- tetragonal BaH2 (#136): DFT-PBE E_form -0.36 eV atom⁻¹; vs measured: BaH2 (Pnma): formation enthalpy = -177 kJ/mol, or -0.6115 eV/atom (298 K)
- cubic Lu3Co6Ga2 (#229): DFT-PBE largest single-site spin moment (m_max) 0.910 μB
- monoclinic PdNi3Si4 (#6), +0.75% biaxial strain in the (100) plane: DFT-PBE longest Si bond length in the first coordination shell 2.772 Å, perpendicular strain ε⊥ along the (100) normal -0.590 %
- orthorhombic IrCo2Ni (#25): DFT-PBE mean atomic volume 12.0 Å³/atom
- delafossite AgTaN2 (#166): DFT (r2SCAN) directionally averaged hole effective mass (harmonic mean) 0.346 m_0
- antifluorite Li2S (#225), +2.4% biaxial strain in the (110) plane: DFT-PBE E_strained − E_unstrained 4.625 meV atom⁻¹, average in-plane stress (σxx + σyy)/2 (tensile > 0) 2.092 GPa
- orthorhombic CdSnS2 (#25), on the lattice of PbSnS2: MACE-MPA-0 (machine-learned potential) frequency of the lowest Γ-point optical mode (negative values denote imaginary frequencies) -100.3 cm^-1
- BiRuO3 (P4mm), at 20 GPa: r2SCAN+rVV10 density of states N(E) averaged over approximately EF ± 0.2 eV 0.504 states/eV per atom
- trigonal Hg4Sn2S5Te (#156), at 0.5 GPa: DFT (LDA) mean atomic volume 21.6 Å³/atom
- CaF2-type CoSi2, +2% biaxial strain in the (001) plane, other dimensions held: GFN1-xTB (tight binding) (remark: without LO-TO splitting) maximum zone-center phonon frequency (no LO-TO splitting) 304 cm^-1
- orthorhombic Hf2NbN3 (#65): DFT-PBEsol E − E(I4/mmm ordering) 7.673 meV atom⁻¹
- alpha-Co (#194): DFT-PBEsol orientation-averaged ρλ product 6.015 10⁻¹⁶ Ω m², basal-plane ρλ 7.010 10⁻¹⁶ Ω m², ρ0 × λ (∥ c) 4.686 10⁻¹⁶ Ω m²; vs measured: Co (P63/mmc): product of resistivity and mean free path = 12.2 10⁻¹⁶ Ω m² (film, by Fuchs' model, Fuchs-Sondheimer fit of resistivity against thickness)
- tetragonal K2TeBr6 (#128): PET-MAD-S 1.6 (machine-learned potential) E_form -1.29 eV atom⁻¹
- tetragonal Cu6PbSb (#123): MACE-MPA-0 (machine-learned potential) E_form 0.17 eV atom⁻¹
- moganite (SiO2) (#15), +2% uniaxial strain along [001]: DFT-PBEsol (remark: doubtful) directionally averaged hole effective mass (harmonic mean) 2.996 m_0
- orthorhombic Sr4CuCrO6 (#63): PBE+U magnetic moment per atom 0.00 μB per atom
- luzonite-type In3GaAs4 (P-43m), +1.5% biaxial strain in the (001) plane: PET-OMat-S (machine-learned potential) E_strained − E_unstrained 2.824 meV atom⁻¹, average in-plane stress (σxx + σyy)/2 (tensile > 0) 1.064 GPa
- GaZr (P-6m2), on the lattice of HfZr: DFT (r2SCAN) (remark: without LO-TO splitting) maximum zone-center phonon frequency (no LO-TO splitting) 167 cm^-1
- trigonal HfTeSe (#164), +0.75% shear strain between [1-100] and [11-20]: optB88-vdW density of states N(E) averaged over approximately EF ± 0.4 eV 0.172 states/eV per atom, E_strained − E_unstrained 0.205 meV atom⁻¹, σ_shear 0.285 GPa
- CSi7 (Amm2): Tersoff (force field) mean atomic volume 17.2 Å³/atom
- LiNiGa2 (Fm-3m): DFT-PBE volumetric mass density 6.517 g/cc, average nearest-neighbor distance 2.570 Å, unit-cell parameter a 5.935 Å, average Ni-site bond length (8 nearest neighbors) 2.570 Å
- A-Nd2O3: PET-OMat-S (machine-learned potential) mean atomic volume 15.7 Å³/atom; vs measured: Nd2O3 (P321): volume = 15.35 Å³/atom (diffraction)
- Fe3RhCo2 (Pmma): DFT-PBE unit-cell parameter a 5.805 Å, b-axis lattice constant 2.895 Å, c 8.726 Å, volumetric mass density 8.794 g/cc, average nearest-neighbor distance 2.485 Å, minimum first-shell distance around Co 2.448 Å
- hexagonal TaCu (#187): MACE-MPA-0 (machine-learned potential) mean atomic volume 15.2 Å³/atom
- monoclinic TiSiO4 (#5): LAK directionally averaged hole effective mass (harmonic mean) 1.605 m_0
- tetragonal MnFePd3Ni3 (#115), +1% biaxial strain in the (001) plane: PET-OMat-S (machine-learned potential) mean atomic volume 13.2 Å³/atom
- trigonal BaAlGeH (#156): GW (G0W0 from PBE) calculated energy band gap 1.01 eV
- Co2PBr (P-6m2), -1.5% biaxial strain in the (0001) plane: DFT-PBE perpendicular strain ε⊥ along the (0001) normal 1.090 %
- Rb2AgCrF6 (Fm-3m), -1% uniaxial strain along [110]: DFT-PBE volumetric mass density 4.404 g/cc, average nearest-neighbor distance 2.217 Å, minimum first-shell distance around F 1.941 Å, longest F bond length in the first coordination shell 1.942 Å, average strain perpendicular to the loading direction 0.361 %
- trigonal Nb2WCN2 (#156): MACE-MPA-0 (machine-learned potential) (remark: without LO-TO splitting) maximum zone-center phonon frequency (no LO-TO splitting) 504 cm^-1
- orthorhombic WMoO6 (#35), +1% uniaxial strain along [010]: DFT-PBE E_strained − E_unstrained 0.503 meV atom⁻¹, longitudinal stress in uniaxial tension (+) or compression (−) 1.176 GPa
- tetragonal AlTaO4 (#109): DFT-PBEsol E_form -2.99 eV atom⁻¹